DFT results

Crystal; Space group; Theory; Bulk modulus [GPa]; experimental value
GaCaKNF; P4/nmm; DFT (r2SCAN); 58; -
Sc4As3Te; P6_3/mmc; DFT (r2SCAN); 85; -
HfTe2O6; P2_1; r²SCAN+rVV10; 39; -
Zr3Mg; Pm-3m; DFT (r2SCAN); 80; -
Y3N2S; P-3m1; DFT (PBEsol); 140; -
α-aluminum fluoride; -; DFT (r2SCAN); 47; bulk modulus = 53.06 GPa (powder, 295 K, diamond-anvil X-ray diffraction)
bismuth indate (BiInO3); R3c; DFT (r2SCAN); 88; -
AlCo2B2; Cmmm; DFT (r2SCAN); 229; -
InCd3; R-3m; r²SCAN+rVV10; 54; -
LiHf3N4; Pm-3m; DFT (r2SCAN); 256; -
HfTi3N5; Cmcm; DFT (PBEsol); 267; -
ZrScLaBaO6; Pc; DFT (r2SCAN); 159; -